{"compound": "InSiS3", "space_group": "R-3", "method": "a fit to the RPA's screening (on r2SCAN's bands)", "range-separation parameter [Å⁻¹]": 1.26}
{"compound": "Cu2 Li2 P2 Sr1", "space_group": "R-3m", "system": "(0001) facet", "method": "DFT-r2SCAN", "E_vac − EF [eV]": 2.14}
{"compound": "Be1 Mg1 S2", "space_group": "I-42d", "method": "DFT-r2SCAN", "theoretical density [g/cm³]": 2.23, "decomposition energy (negative if stable) [meV atom⁻¹]": 63, "E_coh [eV atom⁻¹]": 4.24}
{"compound": "Ba2 Cl1 P7", "space_group": "P21/m", "system": "(102) facet", "method": "DFT-r2SCAN", "surface energy per unit area [J/m^2]": 0.30}
{"compound": "Na4 O12 Sn5", "space_group": "P-1", "method": "DFT-HSE06", "lattice thermal conductivity κa at 300 K (Boltzmann transport, HSE06 hybrid functional) [W/(m K)]": 1.67, "κ_lat along the b axis at 300 K from the phonon Boltzmann equation in HSE06 [W/(m K)]": 1.46, "c-axis lattice thermal conductivity at 300 K from the Boltzmann transport equation with HSE06 [W/(m K)]": 1.39, "κ-weighted median phonon MFP (HSE06, BTE, 300 K) [nm]": 18.0, "average lattice thermal conductivity without isotope scattering at 300 K from the Boltzmann transport equation using HSE06 [W/(m K)]": 1.57, "relative contribution of four-phonon processes to the scattering of heat-carrying modes at 300 K, from the Boltzmann transport equation with HSE06 [%]": 14.9}
{"compound": "Hg1 S3 Zn2", "space_group": "Cmc21", "method": "the Bethe-Salpeter equation for an X-ray absorption spectrum (on r2SCAN's bands)", "BSE-calculated cross-section σ at the first peak of the sulfur K-edge NEXAFS spectrum [Mb]": 0.14}
{"compound": "Cu4 Ho1 Ni1", "space_group": "P-6m2", "system": "(11-21) facet, nonmagnetic calculation", "method": "DFT-r2SCAN", "E_vac − EF [eV]": 4.04}
{"compound": "ordered AgInSe0.5S1.5", "space_group": "C2", "method": "rev-vdW-DF2", "theoretical density [g/cm³]": 5.06, "decomposition energy (negative if stable) [meV atom⁻¹]": 2}
{"compound": "Ti3C2 MXene", "space_group": "P63/mmc", "method": "DFT-r2SCAN", "spin polarization P of the electric current (P < 0 for minority spin) [%]": 0.00, "minimum directional plasma frequency [eV]": 2.04, "free-carrier plasma frequency along the direction where it is highest [eV]": 3.15, "electron mean free path–resistivity product λρ_0 [10⁻¹⁶ Ω m²]": 23.4, "best-axis resistivity scaling figure of merit ρ0 × λ [10⁻¹⁶ Ω m²]": 19.0, "resistivity × electron MFP, worst axis [10⁻¹⁶ Ω m²]": 43.6}
{"compound": "Ca2 N2 Zn1", "space_group": "I4/mmm", "method": "DFT-r2SCAN", "bulk modulus [GPa]": 88}
{"compound": "Ba1 Cu1 Si1 Te3", "space_group": "Pc", "method": "Boltzmann equation in the hybrid HSE06", "fractional contribution of the wave-like channel to κph at T = 300 K (BTE, HSE06 force constants) [%]": 48.12, "ratio of κL along the most conductive direction to that along the least conductive at 300 K (Boltzmann transport, HSE06)": 1.16, "phonon thermal conductivity κph in the direction where it is lowest, from the Boltzmann equation with HSE06 at 300 K [W/(m K)]": 0.27, "phonon ⟨Γ/ω⟩ at 300 K (HSE06, BTE) [%]": 6.83, "average κL at 300 K (HSE06, BTE) [W/(m K)]": 0.29, "average lattice thermal conductivity at 300 K for a grain size of 50 nm (HSE06) [W/(m K)]": 0.200}
{"compound": "Ge7 Y3", "space_group": "Cmmm", "method": "DFT-r2SCAN", "formation energy from the elements [eV atom⁻¹]": -0.53}
{"compound": "Rb3Au3As2", "space_group": "R-3m", "method": "TASK", "calculated direct–fundamental bandgap difference (TASK) [eV]": 0.19}
{"compound": "Mo2 S2 Sb1", "space_group": "P21/m", "method": "DFT-r2SCAN", "formation energy from the elements [eV atom⁻¹]": -0.61}
{"compound": "Al2GeO5", "space_group": "Cmcm", "method": "DFT-HSE06", "calculated band gap [eV]": 6.02}
{"compound": "Ag2 Mg1 Se4 Sn1", "space_group": "P-42m", "method": "r2SCAN's bands fitted to HSE06's (with spin-orbit coupling)", "band gap used in the calculation (HSE06 with spin-orbit coupling) [eV]": 0.85}
{"compound": "Pd1 Sb3", "space_group": "Im-3", "method": "DFT-r2SCAN", "theoretical density [g/cm³]": 7.30, "decomposition energy (negative if stable) [meV atom⁻¹]": 18, "E_coh [eV atom⁻¹]": 3.17, "DOS at the Fermi level [per eV per atom]": 0.53}
{"compound": "In1 Mn7 N2", "space_group": "P4/mmm", "method": "Meep, on r2SCAN", "dense-line contrast of the mask [%]": 94.4, "mask-induced best-focus difference between two pitches [nm]": 8.7}
{"compound": "zircon-type calcium chromate", "method": "a calculation of effective masses (r2SCAN on HSE06's structure, without spin-orbit coupling)", "electron effective mass for density of states calculations [m₀]": 1.42, "hole density-of-states effective mass [m₀]": 6.31, "direction-averaged hole mass [m₀]": 5.12, "smallest splitting between the lowest and next conduction bands near the conduction band minimum [eV]": 0.32, "lightest principal electron mass [m₀]": 1.39, "largest principal value of the conduction-band effective mass tensor [m₀]": 1.52}
{"compound": "As1 B1 O5 Pb1", "space_group": "P31", "method": "DFT-HSE06", "net magnetization [μ_B/atom]": 0.00}
{"compound": "Cd1 Ga4 Sb4 Se1", "space_group": "R3m", "method": "DFT-HSE06", "calculated direct gap Eg^dir [eV]": 0.71}
{"compound": "Cu1 Ge1 In1 Se4", "space_group": "I-4", "method": "HSE06 with independent particles, at long wavelengths", "HSE06 independent-particle birefringence in the long-wavelength limit": 0.035, "n(0) (HSE06, IPA)": 2.70}
{"compound": "ordered Ga0.5Al0.5As0.5P0.5", "space_group": "R3m", "method": "DFT-HSE06", "calculated direct gap Eg^dir [eV]": 2.07, "bandgap calculated with spin–orbit coupling (SOC) [eV]": 1.98, "theoretical density [g/cm³]": 3.88, "decomposition energy (negative if stable) [meV atom⁻¹]": 34}
{"compound": "orthorhombic gadolinium scandate", "method": "r2SCAN with independent particles and HSE06's gap, at long wavelengths", "zero-frequency birefringence at the independent-particle level": 0.046, "long-wavelength refractive index (IPA)": 2.02, "measured": "GdScO3 (Pnma): refractive index 2.17 (film, ellipsometry at 400 nm)"}